Nb$_2$Cd$_3$P$_4$ (space group P$\bar{4}$3m) by GGA-PBEsol → electronic density of states near the Fermi level (within about 0.4 eV) 0.570 states/eV per atom
ZnWO$_4$ (space group F$\bar{4}$3m), vanadium incorporated on the W sublattice, 12.5% V substitution by GGA-PBEsol → lattice parameter a 8.496 Å, average nearest-neighbor distance at the 4-coordinate dopant site 1.704 Å, volumetric strain based on volume per atom -0.973 %
Ag4WO4 (space group I4/mmm), (001) surface, 7.3 Å film by LDA → electron affinity 5.25 eV
alpha-Ta2C (space group P-3m1), (10-10) surface, 13.5 Å film by GGA-PBE → surface energy per unit area 3.61 J m-2
GeSb$_2$Se$_2$Te$_2$ (space group R3m), sheet, layer count 1 by rSCAN (remark: doubtful: it includes the strain energy of another functional's geometry) → E$_{form}$ -0.11 eV/atom
Cd$_5$HgS$_3$Te$_3$ (space group Pm), neutral Te-site vacancy (V$_\text{Te}$) (site 2 of 3), 24-atom supercell, referenced to the pure elements by rSCAN (remark: doubtful: it includes the strain energy of another functional's geometry) → E$_f$ 2.83 eV
GeSb$_2$Se$_4$ (space group R3m), sheet, layer count 1 by HSE → computed bandgap energy 0.30 eV
2H-SiC (space group P6$_3$mc), (10$\bar{1}$0) surface plane, H-terminated 13.4 Å slab by GGA-PBE → electron affinity 2.30 eV
phi-AgIn$_2$, (1 0 1) surface plane, thickness t = 8.9 Å by GGA-PBE → work function φ 3.92 eV
Ag$_2$NiSn (space group P4/nmm), (1 0 0) surface plane, thickness t = 8.3 Å by GGA-PBE → work function φ 4.42 eV
C15 Laves phase TaV$_2$, W incorporated on the Ta sublattice (W$_\text{Ta}$), 1 of 8 replaced by SevenNet-0 (machine-learned potential) → ΔE$_{sub}$ -0.22 eV
BaTeO$_3$ (space group P2$_1$/m), (0 0 1) surface plane, thickness t = 6.8 Å by LDA → computed bandgap energy 3.66 eV [lab value: BaTeO3 (P21/m): optical gap 3.8 eV (from a Tauc plot for direct transitions, at an unstated temperature, by diffuse reflectance, on a powder)]
fcc La (space group Fm-3m), (001) surface, 12.8 Å film by r²SCAN → nearest-neighbor distance averaged over all atoms 3.595 Å, z$_{max}$ − z$_{min}$ of the slab's atomic positions 9.986 Å, minimum distance between any two atoms 3.570 Å
GeSn$_2$SiO$_8$ (space group Imm2) by GGA-PBE → mean Sn–neighbor distance (6 nearest neighbors) 2.062 Å
W$_3$Ge$_2$Si$_4$ (space group Fmm2), (1 0 0) surface plane, thickness t = 9.2 Å by GGA-PBEsol → electronic density of states near the Fermi level (within about 0.2 eV) 0.577 states/eV per atom
Zr3N2 (space group R-3c), (0001) surface, 10.4 Å film by GGA-PBEsol → surface energy per unit area 2.66 J m-2
CoCu$_2$ (space group I4/mmm), (1 0 0) surface plane, thickness t = 3.7 Å by GGA-PBE → surface energy per unit area 2.19 J m-2
In2Ga4P3Sb3 (space group Pmm2), neutral O interstitial, 24-atom cell by GGA-PBEsol → electronic density of states near the Fermi level (within about 0.4 eV) 0.051 states/eV per atom
2H-Ag, neutral Ag self-interstitial (Ag$_\text{i}$), 36-atom supercell, referenced to the pure elements by LDA (remark: doubtful: it includes the strain energy of another functional's geometry) → E$_f$ 3.49 eV
KLiBi$_2$O$_6$ (space group R32) by GGA-PBEsol (remark: doubtful: the cell and its end members may not have kept one structure) → E$_{mix}$ (ref. LiBiO$_3$ and KBiO$_3$, both R$\bar{3}$c) 67.24 meV per atom
SnSSe (space group C2/m), sheet, 1 layer by PBE+D3(BJ) → IP 6.12 eV
Cd$_2$HgTe$_3$ (space group Pm) by PET-OMAD-S (machine-learned potential) → volume 34.4 Å3/atom
MgZnO2 (space group P4/mmm), (110) surface, 6.4 Å film by rigid-ion Morse (force field) → surface energy per unit area 1.05 J m-2
InGaAsSb (space group R3m), (11$\bar{2}$0) surface plane, thickness t = 4.4 Å by GGA-PBE → electron affinity 3.77 eV